First-principles data

ordered Ga0.25Al0.75N (P-4m2) by HSE06@PBE => theoretical lowest direct band-gap energy E_dir 4.644 eV [measured: Ga0.25Al0.75N (alloy, wurtzite, P63mc): band gap 5.25 eV (film, 300 K, deep-UV photoluminescence)]
YScN2 (R-3m) by PBE (remark: doubtful: the gap is so narrow that the bands may be crossed or inverted) => theoretical lowest direct band-gap energy E_dir 0.696 eV
Al5InWO12 (P1), biaxially strained by +1% in the (001) plane, cell otherwise fixed by HSE06@PBE => theoretical lowest direct band-gap energy E_dir 4.834 eV
hawleyite (CdS), -1% (110) biaxial strain by B3PW91 => theoretical lowest direct band-gap energy E_dir 2.327 eV [measured: unstrained CdS (sphalerite, F-43m): band gap 2.42 eV (298 K)]